DFT results

## lanthanum scandium oxide in P-6m2
HSE06 results
average volume per atom: 18 Å3/atom
expt.: LaScO3 (Pnma): volume 13.31 Å³/atom (diffraction)

## Mg₂Pt₆B in Fm-3m
r2SCAN results
average volume per atom: 15 Å3/atom

## Nb₁₆ZrV in C2/m
r2SCAN results
average volume per atom: 18 Å3/atom

## titanium monoantimonide in P2₁3
PET-MAD-S 1.6 (machine-learned potential) results
average volume per atom: 20 Å3/atom
expt.: TiSb (P63/mmc): volume 22.91 Å³/atom (diffraction)

## SrMgGa in Pnma
PET-OMat-S (machine-learned potential) results
average volume per atom: 28 Å3/atom

## Ti₃MoC₂N₂ in C2
r2SCAN results
average volume per atom: 10 Å3/atom

## BaAg₂Ga₃ in P6/mmm
PBEsol results
average volume per atom: 21 Å3/atom

## Au8Sn in I4/mmm
vdW-DF2 results
average volume per atom: 22 Å3/atom

## gamma-nickel
PBEsol results
average volume per atom: 10 Å3/atom
expt.: volume 10.94 Å³/atom (293 K, diffraction)

## MgLa₃Y₂ in P4/mmm
PBEsol results
average volume per atom: 32 Å3/atom

## Hf3RuPd2 in P4/mmm
PBEsol results
average volume per atom: 17 Å3/atom

## barium digermanide in Cmmm
PBEsol results
average volume per atom: 27 Å3/atom
expt.: BaGe2 (I41/amd): volume 27.76 Å³/atom (diffraction)